First-principles data

Formula & Symmetry & Case & Method & Remark & Result & observed \\
\hline
tetragonal Cl1 Co2 N1 & P-4m2, No. 115 & - & PBEsol & - & density 5.707 g/cm3; mean nearest-neighbour distance 1.917 Å; unit-cell parameter a 2.945 Å; lattice parameter c 5.613 Å; average distance from the Co site to its 2 nearest neighbors 1.777 Å & - \\
Sr2CoMoO6 & Fm-3m & at 2 GPa & PBEsol & doubtful & magnetization M 0.30 μ_B/atom & - \\
monoclinic ordered TiS1.25Te0.25Se0.5 & Cm, No. 8 & - & PET-OMat-S (machine-learned potential) & - & cell volume per atom 21.6 Å³ per atom & - \\
monoclinic ordered CsAl0.5Ga0.5S2 & C2, No. 5 & +2.4% (001) biaxial strain, out-of-plane dimension fixed & PBEsol & - & calculated band gap 3.06 eV & - \\
cubic C & Fd-3m, No. 227 & -1% isotropic strain within the (001) plane & PBE+D3 & - & electron effective mass m* 0.40 m_0 & unstrained C (diamond, Fd-3m): electron mass = 0.386 m_e (single crystal, conductivity, time-resolved cyclotron resonance) \\
Sr2HfSnO6 & I4/m & - & TPSS & - & enthalpy of formation -2.92 eV atom⁻¹ & - \\
orthorhombic Al1 As1 Bi1 Ga1 & I212121, No. 24 & - & MS2 & - & calculated direct gap Eg,dir 0.271 eV & - \\
tetragonal ordered Pt3Sb0.5P0.5 & I4mm, No. 107 & - & PET-OMAD-S (machine-learned potential) & without LO-TO splitting & highest phonon wavenumber at q = 0 (without LO–TO splitting) 261 1/cm & - \\
tetragonal Pb1 Si6 Sn1 & P-42m, No. 111 & - & SevenNet-l3i5 (machine-learned potential) & without LO-TO splitting & highest phonon wavenumber at q = 0 (without LO–TO splitting) 430 1/cm & - \\
rhombohedral ordered Ga0.4Al0.6P0.6As0.4 & R3m, No. 160 & - & PET-OMat-S (machine-learned potential) & - & C44 39.06 GPa & - \\
tetragonal Ca1 Pd5 Se1 & P4/mmm, No. 123 & - & r²SCAN+rVV10 & - & calculated band gap 0.00 eV & - \\
tetragonal ordered Ge0.75Si0.25 & P-4m2, No. 115 & under uniaxial strain of -1% in the [001] direction & PET-OMat-S (machine-learned potential) & without LO-TO splitting & highest phonon wavenumber at q = 0 (without LO–TO splitting) 385 1/cm & - \\
tetragonal Co1 Ni1 Si2 Ta1 & I-4m2, No. 119 & - & SevenNet-0 (machine-learned potential) & doubtful: it relaxed to a cell whose proportions differ from the given one's by over 8%; without LO-TO splitting & highest phonon wavenumber at q = 0 (without LO–TO splitting) 510 1/cm & - \\
rhombohedral ordered Hf0.4Zr0.6C & R-3m, No. 166 & under uniaxial strain of -1.5% in the [1-100] direction & PBEsol & - & unit-cell parameter a 3.250 Å; lattice parameter c 40.37 Å; density 9.234 g/cm3; mean nearest-neighbour distance 2.300 Å; shortest bond length from C to its first coordination sphere 2.291 Å; longest C–X distance (X = first-shell neighbor) 2.332 Å & - \\
cubic As1 Ba1 Ca1 O6 Y1 & F-43m, No. 216 & - & MACE-MPA-0 (machine-learned potential) & - & cell volume per atom 13.6 Å³ per atom & - \\
trigonal C1 Ge2 Pb1 & P3m1, No. 156 & under 2 GPa & LDA & - & calculated band gap 0.00 eV & - \\
monoclinic S1 Se1 Sn1 & C2/m, No. 12 & under uniaxial strain of +1% in the [010] direction & PBEsol+D3(BJ) & doubtful: the k-points may have missed a band edge, or a crossing of bands & mh* (harmonic average over directions) 0.629 m_0 & - \\
W2Nb & I4/mmm & on the lattice of W2Mo & PBEsol & - & ρ0λ within the basal plane 8.344 10⁻¹⁶ Ω m²; out-of-plane (c-axis) ρλ product 9.545 10⁻¹⁶ Ω m² & - \\
tetragonal ordered Ge0.75Sn0.25 & P-4m2, No. 115 & +2% isotropic strain within the (100) plane & LDA & - & cell volume per atom 26.1 Å³ per atom & - \\
SnNbGe2 & P-4m2 & - & PBEsol & - & DOS near EF (about ±0.2 eV) 0.763 states/eV per atom; mean magnitude of the group velocity on the Fermi surface 3.569 10⁵ m/s & - \\
beta-WB & Cmcm, No. 63 & under uniaxial strain of -0.75% in the [001] direction & MACE-MPA-0 (machine-learned potential) & - & cell volume per atom 10.4 Å³ per atom & unstrained WB (I41/amd): volume = 10.27 Å³/atom (diffraction) \\
rock-salt InN & Fm-3m, No. 225 & - & r2SCAN & - & Poisson's ratio (Hill) 0.255; speed of sound (longitudinal, polycrystalline) 6.309 km/s; S-wave velocity of the polycrystalline material 3.619 km/s; Debye temperature (elastic) 514.0 K & InN (P63mc): Debye temperature = 660 K (298 K) \\
orthorhombic C2 Ta1 Zr1 & Imma, No. 74 & - & PW91 & - & calculated band gap 0.00 eV & - \\
Bi1 S3 Sb1 & - & 2D form, +1.6% in-plane biaxial strain & PBE & - & ionization potential 6.28 eV & - \\